DFT (r2SCAN) run on GaNbO₄ (gallium niobate) (P2/c, no. 13) finished: bulk modulus = 214 GPa
r2SCAN+U run on LiCoPdF₆ (R3, no. 146) finished: density = 4.37 g/cm³, energy above competing phases = 53 meV/atom
hybrid DFT (HSE06) run on ZnAl₂TiN₄ (R3m, no. 160) finished: calculated band gap = 2.24 eV
r2SCAN+rVV10 run on K₂AuAs (Cmcm, no. 63) finished: formation energy = -0.60 eV/atom
hybrid DFT (HSE06) run on CsLuO₂ (P3₁21, no. 152) finished: calculated least direct gap = 4.73 eV
DFT-PBEsol run on Li₄Ag₂In (Cmmm, no. 65) finished: net magnetic moment = 0.00 μB/atom
DFT (r2SCAN) run on Ca2TcO4 (Pbam) finished: largest atomic moment = 1.71 μB, magnetisation = 0.00 T, lead of parallel spins over the best other order = -8 meV per magnetic atom
DFT (r2SCAN) run on CaMn2O4 (I41/a), bands: r2scan finished: width W of the frontier d bands = 2.63 eV, strongest hopping in the frontier d bands = 0.498 eV, spread of the frontier d orbitals' levels = 0.51 eV
DFT (r2SCAN) run on Li2InPb (P4/mmm) finished: volume = 20.7 Å³/atom
DD-r2SCANH with spin-orbit coupling run on Sr3P4O13 (P1) finished: calculated band gap = 9.42 eV
DFT (r2SCAN) run on YPt3Ga2 (P6/mmm) finished: formation energy = -0.97 eV/atom
r2SCAN+U run on BaFeO₃ (P-3m1, no. 164) finished: net magnetic moment = 0.07 μB/atom; vs measured: BaFeO3 (cubic perovskite, Pm-3m): saturation moment per atom 0.7 μB (powder, in a saturating field, magnetisation)
DFT (r2SCAN) run on La3W2N6 (I4/mmm) finished: net magnetic moment = 0.00 μB/atom
DFT (r2SCAN) run on ZrReSi (P-62m, no. 189) finished: density = 10.56 g/cm³, energy above competing phases = -167 meV/atom, cohesive energy = 6.80 eV/atom, states at Fermi level = 0.24 per eV per atom
r2SCAN+D4 run on Bi4Al3I13 (Pm) finished: density = 4.73 g/cm³
r2SCAN+U run on Mn2FeOF5 (P-421m) finished: volume = 12.3 Å³/atom
DFT-PBE run on InZr₂F₉ (P321, no. 150) finished: net magnetic moment = 0.00 μB/atom
r2SCAN+rVV10 run on CsCuCoF6 (P21) finished: density = 4.63 g/cm³, cohesive energy = 4.06 eV/atom
DFT (r2SCAN) run on ZnTi2Se4 (Fd-3m) finished: formation energy = -1.18 eV/atom
r2SCAN+rVV10 run on RbSbO₃ (Pn-3, no. 201) finished: formation energy = -1.81 eV/atom
hybrid DFT (HSE06) run on Rb2NaCrF5 (P4/mmm) finished: largest atomic moment = 2.90 μB, magnetisation = 0.00 T, lead of parallel spins over the best other order = -29 meV per magnetic atom
DFT (r2SCAN) run on Lu₂ScAu₂ (P4/mbm, no. 127) finished: density = 11.49 g/cm³, energy above competing phases = 73 meV/atom, cohesive energy = 4.65 eV/atom
DFT (r2SCAN) run on Ti₂VAu (Fm-3m, no. 225) finished: volume = 16.2 Å³/atom
DFT (r2SCAN) run on K2O (Pnma) finished: density = 2.64 g/cm³, cohesive energy = 2.65 eV/atom; vs measured: K2O (CaF2 type, Fm-3m): density 2.32 g/cm³; K2O (Fm-3m): cohesive energy 2.72 eV per atom (heats of formation)